Calculated properties

Task: estimate the G0W0 from r2SCAN (with r2SCAN's spin-orbit coupling added) result for PbAs2O6 [P21/m, #11].
Answer: computed G0W0+SOC direct band gap 5.47 eV and computed offset of the smallest direct gap above the band gap in G0W0 with SOC 0.17 eV

Experimentally, SnSe2 (phase not stated) has a band gap of 1.0 eV (indirect, bulk).
Q: What does HSE06 hybrid DFT give for SnSe2 (tin(IV) selenide) [Fd-3m, #227]?
A: The computed band gap is 0.95 eV.

Q: What does r2SCAN+rVV10 give for a (110)-oriented surface of NiRhBi4 [P2/m, #10] (spin-paired calculation)?
A: The specific surface energy is 0.80 J/m^2.

Task: estimate the a hybrid's calculation of manganese's light (HSE06 ΔSCF on r2SCAN+U's structure, scaled to measurement) result for NaLiCd2Al2F12 [I41/acd, #142].
Answer: luminescence energy of divalent manganese 2.41 eV

Task: estimate the r2SCAN+U result for MnPO4 (manganic phosphate) [Cmcm, #63].
Answer: volume 10.8 Å³ per atom

Task: estimate the r2SCAN meta-GGA result for Cr2CN [P-6m2, #187].
Answer: computed band gap 0.00 eV

Task: estimate the G0W0 from r2SCAN result for Cs3AuI2 [P4/mmm, #123].
Answer: quasi-particle gap from single-shot GW 4.40 eV

Task: estimate the r2SCAN meta-GGA result for BaThAs2 [R-3m, #166].
Answer: bulk modulus 61 GPa

Task: estimate the r2SCAN meta-GGA result for a neutral Ga vacancy in FeGaAlSe4 [I-4] (Ga-rich).
Answer: formation energy E_f 2.64 eV

Q: What does r2SCAN meta-GGA give for Ca3Lu2O6 [P-3m1, #164]?
A: The volumetric mass density is 6.37 g/cc, the energy above the lowest-energy combination of other phases is 48 meV/atom and the cohesive energy is 6.37 eV per atom.

Q: What does DFT (PBEsol) give for Fe6Co3Sn7Ge2 [P6/mmm, #191]?
A: The shear modulus G is 73 GPa and the Young's modulus E is 185 GPa.

Q: What does r2SCAN+rVV10 give for In3Se [R-3m, #166]?
A: The computed band gap is 0.00 eV.

Task: estimate the r2SCAN meta-GGA result for Mg4ZrN4 [P2/c, #13].
Answer: magnetization M 0.00 μB/atom

Q: What does r2SCAN+rVV10 give for the (013) surface of NiPd7In2Al2 [Pm] (no spin)?
A: The specific surface energy is 1.68 J/m^2.

Q: What does the study of adsorption in BEEF-vdW (on RPBE's structures) give for a (010)-oriented surface of Ti2AlB2 [Cmmm, #65]?
A: The BEEF-vdW uncertainty in the adsorption energy of OH is 0.22 eV, the BEEF-vdW ensemble spread of the Cl* binding energy is 0.16 eV and the standard deviation of E_ads(Cl) − E_ads(OH) over the BEEF-vdW ensemble is 0.10 eV.

Task: estimate the r2SCAN meta-GGA result for fergusonite lutetium niobate [C2/c, #15].
Answer: volumetric mass density 7.75 g/cc, energy above the lowest-energy combination of other phases -105 meV/atom and cohesive energy 7.11 eV per atom

Task: estimate the r2SCAN meta-GGA result for Lu15NiScTi7O40 [P1, #1].
Answer: formation energy -3.49 eV per atom

Task: estimate the HSE06 with spin-orbit coupling where it matters, at 300 K result for antifluorite beryllium carbide.
Answer: valence-band DOS effective mass md* from HSE06 1.33 m0

Task: estimate the r2SCAN+rVV10 result for NaZn3GaSe5 [P213, #198].
Answer: volume 22.6 Å³ per atom

Q: What does r2SCAN meta-GGA give for the (010) surface of MgZnAs4 [F222] (remark: may be polar)?
A: The specific surface energy is 0.98 J/m^2.

Q: What does r2SCAN meta-GGA give for RaBe2As2 [I4/mmm, #139]?
A: The volumetric mass density is 6.31 g/cc, the energy above the lowest-energy combination of other phases is -62 meV/atom and the cohesive energy is 3.67 eV per atom.

Task: estimate the r2SCAN meta-GGA result for Na2LiCuAl4Si2 [I4/mmm, #139].
Answer: bulk modulus 50 GPa

Q: What does r2SCAN+rVV10 give for Si2O3Cl2 [I-42d, #122]?
A: The formation energy is -2.47 eV per atom.

Task: estimate the vdW-DF3-opt2 result for CuNb8Si2S16F6 [R3m, #160].
Answer: volumetric mass density 3.85 g/cc, energy above the lowest-energy combination of other phases 35 meV/atom and Fermi-level density of states 0.38 per eV per atom